compound, symmetry, case, method, result, lab value
cesium calcium cadmium sulfide (Cs2CaCd2S4), C2/m, uniaxial strain ∥ [100]: -1.2%, PBEsol, lowest zone-center optical phonon frequency (negative if imaginary) 41.72 cm-1; mean electronic dielectric constant ε∞ 4.855; zero-frequency electronic refractive index (directional average) 2.203, -
chromium gallium carbide (Cr2GaC), R3m, -, PBEsol, lowest zone-center optical phonon frequency (negative if imaginary) 125.1 cm-1, -
BeZn2CdSe4, P-42m, on the lattice of BeZn2CdS4, PBEsol, lowest zone-center optical phonon frequency (negative if imaginary) 25.32 cm-1; mean electronic dielectric constant ε∞ 7.139; zero-frequency electronic refractive index (directional average) 2.672; birefringence (ne − no) -0.015, -
copper silicide (CuSi2), Fm-3m, -, PBEsol, lowest zone-center optical phonon frequency (negative if imaginary) 231.4 cm-1, -
ordered Co2Hf0.5Zr0.5Si2, Cmmm, -, MACE-MPA-0 (machine-learned potential), lowest zone-center optical phonon frequency (negative if imaginary) 72.31 cm-1, -
TaAu5 intermetallic, C2/m, biaxially strained by -1.5% in the (001) plane, r²SCAN, lowest zone-center optical phonon frequency (negative if imaginary) 25.70 cm-1, -
ordered Rb0.5Cs2.5P, P3m1, -, PET-OMat-S (machine-learned potential), lowest zone-center optical phonon frequency (negative if imaginary) 32.83 cm-1, -
BaPdF6, Fm-3m, -, HSE06, lowest zone-center optical phonon frequency (negative if imaginary) -25.07 cm-1, -
γ-Ge3N4, Fd-3m, uniaxial strain ∥ [111]: +3%, PBEsol, lowest zone-center optical phonon frequency (negative if imaginary) 139.7 cm-1; mean electronic dielectric constant ε∞ 7.193; zero-frequency electronic refractive index (directional average) 2.682; birefringence (ne − no) 0.064, unstrained Ge3N4 (Fd-3m): refractive index 2.4 (Brillouin scattering combined with laser ultrasonics)
NbVW2 intermetallic, F-43m, -, HSEsol, lowest zone-center optical phonon frequency (negative if imaginary) 186.8 cm-1, -
vanadium carbide (V4C3), C2/m, -, PBEsol, lowest zone-center optical phonon frequency (negative if imaginary) 229.3 cm-1; λe-ph 0.338; electron mean free path λ (300 K) 5.581 nm, -
cobalt platinum nickel silicide (CoPt2NiSi2), R3m, -, r²SCAN, lowest zone-center optical phonon frequency (negative if imaginary) 101.2 cm-1, -
Zn6S5O, Pm, -, SevenNet-0 (machine-learned potential), lowest zone-center optical phonon frequency (negative if imaginary) 63.03 cm-1, -
HfZr3O8, Pmm2, -, PBEsol, lowest zone-center optical phonon frequency (negative if imaginary) 21.12 cm-1; mean electronic dielectric constant ε∞ 3.193; zero-frequency electronic refractive index (directional average) 1.787, -
GaSb3As4, P-3m1, -, r²SCAN, lowest zone-center optical phonon frequency (negative if imaginary) -115.5 cm-1, -
magnesium hafnium fluoride (MgHfF6), C2/m, constrained to the MgTiF6 lattice, r²SCAN, lowest zone-center optical phonon frequency (negative if imaginary) -74.20 cm-1; mean electronic dielectric constant ε∞ 2.062; zero-frequency electronic refractive index (directional average) 1.436, -
GeSi10C, P3m1, -, MACE-MPA-0 (machine-learned potential), lowest zone-center optical phonon frequency (negative if imaginary) 58.47 cm-1, -
Ti2Ni intermetallic, I4/mmm, constrained to the Ti2Pd lattice, LDA, lowest zone-center optical phonon frequency (negative if imaginary) 142.6 cm-1, -
WMoSiGe3, Cm, "+1% uniaxial strain along [100], other dimensions held", r²SCAN, lowest zone-center optical phonon frequency (negative if imaginary) 120.6 cm-1, -
lead tin bromide (Pb2SnBr6), R-3m, at 3 GPa, LDA, lowest zone-center optical phonon frequency (negative if imaginary) 26.53 cm-1, -
MgAg2SiS4, I-42m, at 1 GPa, LDA, lowest zone-center optical phonon frequency (negative if imaginary) 50.22 cm-1; mean electronic dielectric constant ε∞ 6.341; zero-frequency electronic refractive index (directional average) 2.518; birefringence (ne − no) 0.139, -
MoSi2-type Au2Al, I4/mmm, -0.8% uniaxial strain along [110], PET-OMat-S (machine-learned potential), lowest zone-center optical phonon frequency (negative if imaginary) 72.65 cm-1, -
CaMgAu2In2 intermetallic, P-3m1, constrained to the SrMgAu2In2 lattice, r²SCAN, lowest zone-center optical phonon frequency (negative if imaginary) 11.16 cm-1, -
chalcopyrite ZnSnAs2, -, biaxially strained by +0.5% in the (001) plane, PBEsol, lowest zone-center optical phonon frequency (negative if imaginary) 59.53 cm-1, -
Pb3SiGe4, Amm2, -, HSE06, lowest zone-center optical phonon frequency (negative if imaginary) 25.67 cm-1, -
Li5H4F, C2/m, -, r²SCAN, lowest zone-center optical phonon frequency (negative if imaginary) 235.6 cm-1, -
potassium aluminum tin oxide (KAlSnO4), I-4, -, HSE06, lowest zone-center optical phonon frequency (negative if imaginary) 91.37 cm-1, -
ordered In0.25Al0.75Sb0.5P0.5, P3m1, "uniaxial strain ∥ [1-100]: +1.5%, transverse dimensions constant", r²SCAN, lowest zone-center optical phonon frequency (negative if imaginary) 42.79 cm-1, -
B2Sc3N5, R3m, -, PBEsol, lowest zone-center optical phonon frequency (negative if imaginary) -135.7 cm-1; mean electronic dielectric constant ε∞ 7.599; zero-frequency electronic refractive index (directional average) 2.757; birefringence (ne − no) -0.105, -
zinc nitride (ZnN6), P21/c, "(001) plane strained biaxially by +2%, remaining dimensions unchanged", r2SCAN+D3(BJ), lowest zone-center optical phonon frequency (negative if imaginary) 26.70 cm-1, -
LaPt4Pd, F-43m, -, PBEsol, lowest zone-center optical phonon frequency (negative if imaginary) 52.58 cm-1; λe-ph 0.298; electron mean free path λ (300 K) 6.912 nm, -
Sc2GeC, R3m, -, MACE-MPA-0 (machine-learned potential), lowest zone-center optical phonon frequency (negative if imaginary) 89.08 cm-1, -